Simulation summary

## monoclinic trinickel tetraselenide, +4.5% equibiaxial strain in (010), other strain components zero
BLYP results
theoretical energy band gap: 0.00 eV
measured: unstrained Ni3Se4 (C2/m): band gap = 0 eV (metallic, no gap)